| formula | space group | measured | method | volume [Å³ per atom] |
|---|---|---|---|---|
| NbNiB | Cmcm | volume = 11.41 Å³/atom (diffraction) | PBE | 11.3 |